Calculated properties

Calculations on Ba2Ca2IBr7 (No. 8) with HSE06+D3(BJ) yield a bulk modulus of 16 GPa. Calculations on GeSi2 (P-3m1) (+3% biaxial strain in the (0001) plane) with GW (G₀W₀@LDA) yield a computed band gap of 0.64 eV. With r2SCAN, we obtain for RbCsZn2As2 (No. 164) (remark: without LO-TO splitting) a highest zone-center phonon of 231 cm-1. With WC, we obtain for fluorite-type CoSi2 (Fm-3m) a density of states within about 0.4 eV of the Fermi level of 0.325 states/eV per atom. Measurements on SrSiO3 (C2/c) find a volume of 14.87 Å³/atom (293 K, diffraction). Calculations on cubic perovskite SrSiO3 with B3PW91 yield a volume of 9.8 Å³/atom. With LDA+U, we obtain for NiSnO3 (No. 148) (-2.25% [11-20] uniaxial strain) a magnetic moment of 0.40 μB/atom. With HSE06, we obtain for Nb2GaSb3 (No. 115) a bulk modulus of 130 GPa. Calculations on LaAu4In (No. 216) (with the lattice vectors of LaCu4In) with r2SCAN (remark: without LO-TO splitting) yield a highest zone-center phonon of 319 cm-1. Calculations on MgZnSeS (No. 9) with LDA (remark: doubtful: it includes the strain energy of another functional's geometry) yield a formation energy of -1.06 eV/atom. Calculations on Rh3Hg2Sb (No. 164) with HSE06 (remark: without LO-TO splitting) yield a highest zone-center phonon of 179 cm-1. Calculations on Y3RuNi2 (No. 123) with PBEsol yield a density of states within about 0.2 eV of the Fermi level of 0.535 states/eV per atom, a shear modulus (Hill average) of 43.17 GPa, a Young's modulus (Hill average) of 113.5 GPa, an elastic constant C11 of 182.5 GPa, an elastic constant C12 of 56.41 GPa and an elastic constant C13 of 69.75 GPa. Calculations on TiRh5 (No. 65) with r2SCAN+SOC yield a volume of 13.9 Å³/atom. Calculations on AgC2N3 (No. 62) (-1% [001] uniaxial strain) with PBEsol (remark: without LO-TO splitting) yield a highest zone-center phonon of 2336 cm-1. With HSE06, we obtain for Rh2CdHg3 (No. 65) a formation energy of -0.04 eV/atom. With PBEsol, we obtain for VNi2Zn (No. 123) a formation energy of -0.25 eV/atom. Calculations on InScAl3N5 (R3m) (-1.2% uniaxial strain along [0001]) with HSE12 yield a volume of 12.0 Å³/atom. Calculations on LiBSe2 (No. 122) (external pressure of 3 GPa) with r2SCAN yield a lowest optical phonon at the zone centre (negative if imaginary) of 95.25 cm⁻¹, a mean electronic relative permittivity of 5.863, a long-wavelength refractive index (mean over directions) of 2.421 and a birefringence (extraordinary less ordinary index) of 0.004. Calculations on ScWN3 (Ama2) (on the lattice of YWN3) with HSE06 yield a computed smallest direct gap of 1.996 eV. Calculations on Sc2TaPt3 (No. 71) with AM05 yield a computed band gap of 0.00 eV. With PBEsol, we obtain for D022 NbAl3 a volume of 15.7 Å³/atom. With PBEsol, we obtain for ZrPd2In (Fm-3m) a formation energy of -0.73 eV/atom. When Se (P3121) is measured, the volume is 26.10 Å³/atom (diffraction). Calculations on t-Se with rev-vdW-DF2 yield a volume of 25.2 Å³/atom. With HSE06, we obtain for MnIrCoGe (No. 216) a lowest optical phonon at the zone centre (negative if imaginary) of 173.7 cm⁻¹. Calculations on CaPt3Cu2 (No. 191) with HSE12s+SOC yield a computed band gap of 0.00 eV.